Simulation summary

crystal; space group; case; experiment; method; result
hafnium zirconate; P21; temperature: 300; -; DFT-r2SCAN; lattice thermal conductivity along c at 300 K by the Boltzmann equation in r2SCAN 7.89 W/(m K)
Li5SrMgBi2Sb; R3m; temperature: 300; -; r²SCAN+rVV10; lattice thermal conductivity along c at 300 K by the Boltzmann equation in r2SCAN 1.15 W/(m K)
CsHgAlSe3; C2/c; temperature: 300; -; DFT-r2SCAN; lattice thermal conductivity along c at 300 K by the Boltzmann equation in r2SCAN 0.46 W/(m K)
CuAuGaAlTe4; I-4; temperature: 300; -; DFT-r2SCAN; lattice thermal conductivity along c at 300 K by the Boltzmann equation in r2SCAN 1.18 W/(m K)
Be4Sb2SiTe3; I-4m2; temperature: 300; -; DFT-r2SCAN; "lattice thermal conductivity along c at 300 K by the Boltzmann equation in r2SCAN 33.85 W/(m K); rise in the lattice thermal conductivity in r2SCAN at 300 K with one isotope of each element 43.3 %"
CO2; I-42d; temperature: 300; -; DFT-r2SCAN; lattice thermal conductivity along c at 300 K by the Boltzmann equation in r2SCAN 132.45 W/(m K)
HfSnTe3; Fddd; temperature: 300; -; DFT-r2SCAN; lattice thermal conductivity along c at 300 K by the Boltzmann equation in r2SCAN 1.10 W/(m K)
Ga3Al5O12; R3; temperature: 300; -; DFT-r2SCAN; lattice thermal conductivity along c at 300 K by the Boltzmann equation in r2SCAN 17.84 W/(m K)
CsAuP; Cmce; temperature: 300; -; r²SCAN+rVV10; lattice thermal conductivity along c at 300 K by the Boltzmann equation in r2SCAN 2.53 W/(m K)
GeSiO4; C2221; temperature: 300; -; DFT-r2SCAN; lattice thermal conductivity along c at 300 K by the Boltzmann equation in r2SCAN 7.00 W/(m K)
Mg2GaSbN4; Pc; temperature: 300; -; DFT-r2SCAN; lattice thermal conductivity along c at 300 K by the Boltzmann equation in r2SCAN 51.04 W/(m K)
germanium oxide; I41/amd; temperature: 300, grain: 20; GeO2 (P42/mnm): thermal conductivity = 52.9 W/(m K) (film, 1100 nm, along c, 300 K, time-domain thermoreflectance); DFT-r2SCAN; lattice thermal conductivity along c at 300 K by the Boltzmann equation in r2SCAN 33.11 W/(m K)
Li2HfTiRh2GeSi; R3m; temperature: 300; -; DFT-r2SCAN; lattice thermal conductivity along c at 300 K by the Boltzmann equation in r2SCAN 9.24 W/(m K)
MgAlAsSe; R3m; temperature: 300; -; r²SCAN+rVV10; lattice thermal conductivity along c at 300 K by the Boltzmann equation in r2SCAN 20.72 W/(m K)
aluminium nitride; F-43m; temperature: 300; AlN (wurtzite, P63mc): thermal conductivity = 2.85 W/(cm K) (300 K, highest measured value); DFT-r2SCAN; lattice thermal conductivity along c at 300 K by the Boltzmann equation in r2SCAN 312.84 W/(m K)
rhombohedral germanium(II) telluride; -; temperature: 300; thermal conductivity = 2.04 W/(m K) (lattice part); r²SCAN+rVV10; lattice thermal conductivity along c at 300 K by the Boltzmann equation in r2SCAN 2.73 W/(m K)